Calculated properties

Q: What does DFT (LDA) give for Mg2PtO4 (space group Imma) (-2.25% uniaxial strain along [001], other dimensions held)?
A: The theoretical minimum direct energy gap is 1.156 eV.

Q: What does DFT (r2SCAN) give for Ge8Se7Te (space group C2/m)?
A: The enthalpy of formation is -0.1 eV atom⁻¹.

Q: What does MACE-MPA-0 (machine-learned potential) give for SiPI (space group P3m1) (remark: doubtful: it includes the strain energy of another functional's geometry)?
A: The enthalpy of formation is 0.0 eV atom⁻¹.

Task: estimate the DFT (r2SCAN) result for trigonal InAsO₄ (space group P3₁21) (on the lattice of InPO4).
Answer: m_e* 0.35 m_0

Q: What does DFT (PBEsol) give for Mn2Fe2Co10NiPd (space group I4/mmm) (+2% biaxial strain in the (001) plane, other dimensions held)?
A: The net magnetization is 1.4 μB/atom.

Task: estimate the DFT (PBE) result for ScLuBiAlO6 (space group R3) (on the lattice of ScGaBiAlO6).
Answer: mean nearest-neighbour distance 1.965 angstrom and average nearest-neighbor distance at the 6-coordinate Lu site 2.145 angstrom

Task: estimate the PET-OMAD-S (machine-learned potential) result for trigonal ordered Sn₀.₃₇₅Si₀.₆₂₅ (space group P3m1).
Answer: volume per atom 25 Å³/atom

Task: estimate the revPBE result for PbSnTi2O6 (space group P4/mmm) (on the lattice of PbSnZr2O6).
Answer: hole effective mass m_h* harmonically averaged over directions 0.683 m_0

Task: estimate the DFT (LDA) result for orthorhombic SnCaO₃ (space group Amm2).
Answer: enthalpy of formation -2.4 eV atom⁻¹

Task: estimate the DFT (r2SCAN) result for triclinic GaScGeSiO₇ (space group P1) (-2% biaxial strain in the (001) plane).
Answer: lattice constant a 4.711 angstrom, unit-cell parameter b 5.077 angstrom, unit-cell edge length c 5.360 angstrom, D_calc 4.492 g/cm³, mean nearest-neighbour distance 1.729 angstrom and smallest first-neighbour distance of gallium 1.883 angstrom

Task: estimate the DFT (PBEsol) result for trigonal C₇Si (space group P3m1).
Answer: volume per atom 7 Å³/atom

In the lab, MgF2 (P42/mnm) shows a band gap of 12.4 eV (reflectance).
Q: What does HSE06@PBE give for fluorite MgF₂?
A: The theoretical VBM–CBM gap is 8.3 eV.